Computed values

## hexagonal diamond Si, +1.5% shear deformation between [112̄0] and [0001]
PET-OMAD-S (machine-learned potential) results
energy relative to the unstrained cell: 0.587 meV/atom
shear stress: 0.624 GPa

## Ni₃Fe₂Co₂ (Cm), with the lattice vectors of Co₂Pd₂Ni₃
r2SCAN meta-GGA results
density of states within about 0.2 eV of the Fermi level: 0.901 states/eV per atom
spin polarisation near the Fermi level: -70.04 %
largest spin moment on one atom: 3.120 μB

## oxammite (C₂H₁₀N₂O₅), (100)-plane biaxial strain: +0.8%
HSE06+D3 results
volume: 8.0 Å³ per atom
experimental value: unstrained C2H10N2O5 (P21212): volume = 8.30 Å³/atom (diffraction)

## AsS (Fm-3m), at 4.5 GPa
HSE06+D3(BJ) results
calculated band gap: 0.00 eV
experimental value: AsS (realgar, P21/c) at ambient pressure: band gap = 2.5 eV

## Al6Te2Se3S (P3m1), +1% biaxial strain in the (0001) plane
PBEsol+D3 results
hole mass (harmonic mean over directions): 0.376 m_e

## Hf₃Sr₄O₁₀ (I4/mmm), pressurized to 5 GPa
DFT (PBEsol) results
mean electron mass: 0.47 electron masses

## Ni2InSn3 (Pn-3m)
BEEF-vdW results
calculated band gap: 0.00 eV

## Mo₃Nb₂Ti (Cmmm)
r2SCAN meta-GGA results
energy of formation: -0.10 eV per atom